First-principles data

Calculations on Al4SiC4 (No. 186) (+2% uniaxial strain along [0001], other dimensions held) with HSE yield a calculated bandgap energy of 1.90 eV. Measurements on unstrained Al4SiC4 (hexagonal wurtzite-type Al4SiC4, P63mc) find a band gap of 2.5 eV (phase modulated spectroscopic ellipsometry).
Calculations on filled skutterudite CaOs4Sb12 (No. 204) with GGA-PBEsol yield a calculated bandgap energy of 0.00 eV.
Calculations on SrCuCrS3 (No. 63) (spins up-up-down) with HSE yield a calculated bandgap energy of 1.17 eV.
With HSE, we obtain for Nb5Mo4 (No. 164) a calculated bandgap energy of 0.00 eV.